At the ωB97X level, RbKN6 (I422) shows a calculated minimum direct energy gap of 10.18 eV.
At the HSE06 level, F7InKTl (Imma) (Imm2 ordering, 0% unlike pairs) shows a heat of formation of -2.4 eV per atom.
According to HSE06, CdO7Si2Zr (C2) has a calculated Eg of 5.5 eV.
At the r2SCAN+SOC level, Cl5Cs2FTc (I4mm) shows a heat of formation of -1.7 eV per atom.
At the PBEsol level, Cu2SiSrTe4 (I222) (remark: doubtful: it relaxed to a cell whose proportions differ from the given one's by over 8%) shows a heat of formation of -0.4 eV per atom.
According to PBEsol, Co4Mo3Sn2 (P-3m1) (sheared by +1.12% between the [1-100] and [0001] axes) has an electronic DOS in a window of about ±0.2 eV centered on the Fermi energy of 1.094 states/eV per atom, a spin polarization around the Fermi energy of -28.26 %, a largest on-site spin moment of 1.328 Bohr magnetons, an E_strained − E_unstrained of 0.140 meV per atom and a shear stress component of 0.281 GPa.
According to HSE06, Li2Ga3AlIn2 (Immm) has a calculated Eg of 0.0 eV.
At the DSH level, Cd2HfO6Ti (R3) (uniaxially strained by -3% along [0001]) shows a calculated minimum direct energy gap of 5.635 eV.
At the r2SCAN level, Nb2Si2Ta (P4/mbm) shows a lattice parameter a of 6.707 angstrom, a c of 3.503 angstrom, a ρ of 8.914 g/cc, an average nearest-neighbor distance of 2.531 angstrom, a distance from silicon to the closest atom in its first coordination shell of 2.419 angstrom and a longest Si bond length in the first coordination shell of 2.680 angstrom.
According to PBEsol, FeNi3Y4 (I4/mmm) has an electronic DOS in a window of about ±0.4 eV centered on the Fermi energy of 0.786 states/eV per atom, an isotropic shear modulus μ (Hill approximation) of 39.31 GPa, a Hill-averaged Young's modulus of 103.7 GPa, an elastic tensor component C11 of 145.8 GPa, an elastic tensor component C12 of 74.22 GPa and an elastic tensor component C13 of 65.68 GPa.
At the PET-OMat-S (machine-learned potential) level, Mg3NiAu2 (P4/mmm) (remark: without LO-TO splitting) shows an ω_max(Γ) of 291 1/cm.
At the HSE06 level, Cd3S3TeZn (P3m1) shows a calculated Eg of 0.6 eV.
At the optB88-vdW level, AlBaO6Ti2 (Cm) (uniaxially strained by +2% along [001]) shows a largest on-site spin moment of 0.694 Bohr magnetons.
According to LDA, CoCu3Ni4 (Cmm2) has a magnetization M of 0.4 μB per atom.
According to LDA, CoGe2Ni2Ti (P4mm) has an electronic DOS in a window of about ±0.2 eV centered on the Fermi energy of 1.226 states/eV per atom, a spin polarization around the Fermi energy of -20.14 % and a largest on-site spin moment of 0.783 Bohr magnetons.
According to PET-OMat-S+D3(BJ) (machine-learned potential), Mo2S5Te3W2 (P3m1) (remark: without LO-TO splitting) has an ω_max(Γ) of 430 1/cm.
According to TM, Cs2F5NaNbO (I4mm) (uniaxial ε_[110] = +1%, ε⊥ = 0) has an electronic DOS in a window of about ±0.2 eV centered on the Fermi energy of 0.545 states/eV per atom.
According to MACE-MPA-0 (machine-learned potential), GaNiO6Si2 (R3) (R3 ordering, 50% unlike pairs) has a ΔE relative to the R3 ordered structure (100% unlike pairs) of -119.7 meV per atom.
According to PBEsol, tausonite (strontium titanate) (sheared by +3% between the [001] and [110] axes) has an electron band mass of 0.54 m_0. In experiments on SrTiO3 (Pm-3m), the electron mass is 1.5 mₑ (a cyclotron mass, at a low temperature, by quantum oscillations, on electron-doped single crystals).
At the LDA level, Na4HgP2 (R-3m) (-0.75% uniaxial strain along [0001]) shows an electron band mass of 0.21 m_0.
According to HSE06, NbMo2Mn6Si3 (C2/m) has a cell volume per atom of 12 Å³ per atom.
According to BEEF-vdW, AlAsGaP (P3m1) ((0001)-plane biaxial strain: -1.5%) has a cell volume per atom of 22 Å³ per atom.
At the MACE-MPA-0 (machine-learned potential) level, NaBaSnNbO6 (F-43m) shows a bulk elastic modulus of 146 GPa.
At the PBEsol level, Co4FeNi12Pt (P-1) (uniaxially strained by -2% along [100]) shows a calculated Eg of 0.0 eV.